Calculated properties

With r2SCAN, we obtain for ThAu2 (P6/mmm) a magnetization M of 0.0 μB per atom.

Calculations on scheelite-type EuAsO4 with r2SCAN yield a volume of 12 A^3/atom. When EuAsO4 (I41/amd) is measured, the volume is 13.62 Å³/atom (295 K, diffraction).